Crystal  Space group  System  Theory  Remark  Static dielectric constant  experiment
tetragonal CeO₂ (cerium dioxide)  I4₁/amd  -  r2SCAN meta-GGA  -  21.8  CeO2 (phase not stated): static permittivity = 20.3 (ceramic, 30 K, at 5.5 GHz)
monoclinic ordered Sc₀.₇₅In₀.₂₅N  C2/m  at 6 GPa  DFT (PBE)  -  43.4  -
smithsonite (ZnCO3)  R-3c  at 15 GPa  DFT (PBEsol)  -  9.0  ZnCO3 (smithsonite, R-3c) at ambient pressure: static permittivity = 9.5
orthorhombic LiC  Immm  -2.25% biaxial strain in the (100) plane  DFT (PBE)  -  6.1  -
rhombohedral GaAlO₃  R32  on the lattice of InAlO3  DFT-LDA  -  20.9  -
trigonal ZrPCl  P3m1  +1.6% biaxial strain in the (0001) plane, other dimensions held  PBE+D3(BJ)  -  21.7  -
α-aluminium fluoride  -  +3% biaxial strain in the (0001) plane  DFT (PBEsol)  -  4.8  unstrained AlF3 (R-3c): static permittivity = 6
BN  F-43m  -  DFT (PBEsol)  -  6.9  static permittivity = 7.1 (300 K, infrared reflectivity)
KO3Br  R3m  -  r²SCAN+D3(BJ)  -  6.2  static permittivity = 7.3 (298 K, at 2 MHz)
GaN (gallium nitride)  -  +0.75% biaxial strain in the (0001) plane  r²SCAN+D3(BJ)-ATM  -  10.0  unstrained GaN (wurtzite, P63mc): static permittivity = 8.9
rhombohedral Li₂CdZnP₂  R3m  +1% biaxial strain in the (0001) plane  DFT (PBEsol)  doubtful  17.8  -
Na3LiI4  P-43m  -  DFT (PBEsol)  -  4.5  -
monoclinic BaNCSCl  P2₁/m  +1.5% uniaxial strain along [010]  DFT (PBE)  -  8.2  -
monoclinic HfSSe  C2/m  -  PBE+D3(BJ)  doubtful  34.7  HfSSe (CdI2 type, P-3m1): static permittivity = 37 (in the basal plane, 298 K, from oscillator fit to reflectance, infrared reflectance)
monoclinic gallium(III) oxide  -  -  DFT (PBEsol)  -  11.8  static permittivity = 10 (approximate)
HfO2  Pbcn  -  DFT (PBEsol)  -  21.7  HfO2 (phase not stated): static permittivity = 25 (bulk value)